Within r2SCAN shifted to the HSE06 gap, LiSr2PuO6 in P21/c is found to have a refractive index n (λ → ∞) of 2.10, a high-frequency relative permittivity of 4.42, a real refractive index (589 nm) of 2.19, a double refraction at long wavelengths of 0.012, a Δn(589 nm) of 0.012 and a V_d of 16. Within r2SCAN+U, MgMnP2O7 in P-1, #2 is found to have an electron effective mass m* of 0.59 m_0. Within r2SCAN + spin-orbit coupling, La12Co6Cu in Im-3 is found to have an anisotropy constant K of 0.12 MJ/m³ and a magnetic anisotropy energy (MAE) of 0.064 meV per magnetic atom. Within r²SCAN, ScZr4Ru in C2/m, #12 is found to have a Drude plasma frequency of 3.00 eV, an rms Fermi velocity ⟨v_F²⟩^(1/2) of 2.99 ×10⁵ m/s, a λ × ρ_0 of 18.0 ×10⁻¹⁶ Ω m², a ħω_p,min of 2.92 eV, a maximum Drude plasma frequency of 3.05 eV and a ρλ product along the best axis of 16.9 ×10⁻¹⁶ Ω m². Within r2SCAN+U, Tl2PuO2F4 in C2/m is found to have an E_VBM − E_VBM(opposite spin) of 0.05 eV and a fully spin-polarised energy range at the bottom of the conduction band of 0.36 eV. Sc4ZrPd in P4/mmm, #123 was studied in r²SCAN, where its imaginary dielectric function ε_2 (interband only) at 0.5 eV equals 67, its imaginary dielectric function ε_2 (interband only) at 0.75 eV equals 65, its imaginary dielectric function ε_2 (interband only) at 1 eV equals 33, its imaginary dielectric function ε_2 (interband only) at 1.25 eV equals 26, its imaginary dielectric function ε_2 (interband only) at 1.5 eV equals 19 and its imaginary dielectric function ε_2 (interband only) at 2 eV equals 14. Within r2SCAN+rVV10, arsenolite (As4O6) in Fd-3m, #227 is found to have a shear modulus of elasticity of 11.3 GPa, an E-modulus of 26.9 GPa, a Poisson ratio (ν) of 0.19, a ρ_calc of 4.03 g/cm^3, a bulk modulus of elasticity of 14.5 GPa and a universal elastic anisotropy (A_U) of 0.28. Experimentally, it has a density of 3.874 g/cm³ (cubic) and a bulk modulus of 7 GPa (synchrotron powder XRD equation of state). Experimentally, As4O6 (amorphous) has a shear modulus of 4.5 GPa, a Young's modulus of 11.9 GPa and a Poisson's ratio of 0.32. Sr2AuIn6 in P-3m1 was studied in r²SCAN, where its product of resistivity and electron mean free path along the least favourable axis equals 17.6 ×10⁻¹⁶ Ω m². Co7As4 in Amm2, #38 was studied in r²SCAN, where its shortest Co–As bond length equals 2.24 Å. Within r²SCAN, LiB5O7(OH)2 in P21/c is found to have a K_0 of 30 GPa. CsKNa2Li12Si4O16 in I4/m, #87 was studied in r²SCAN, where its absolute value of the nuclear quadrupole coupling constant of potassium equals 3.31 MHz, its highest NQR transition frequency for K equals 1.66 MHz, its Na-site V_zz equals -0.42 ×10²¹ V/m², its EFG asymmetry parameter η at the Na site equals 0.00, its absolute value of the nuclear quadrupole coupling constant of sodium equals 1.05 MHz and its highest NQR transition frequency for Na equals 0.523 MHz. ZrTeSe in C2/m, #12 was studied in r2SCAN+rVV10, where its Drude plasma frequency equals 0.48 eV, its rms Fermi velocity ⟨v_F²⟩^(1/2) equals 2.66 ×10⁵ m/s, its λ × ρ_0 equals 641 ×10⁻¹⁶ Ω m², its ħω_p,min equals 0.20 eV, its maximum Drude plasma frequency equals 0.62 eV and its ρλ product along the best axis equals 462 ×10⁻¹⁶ Ω m².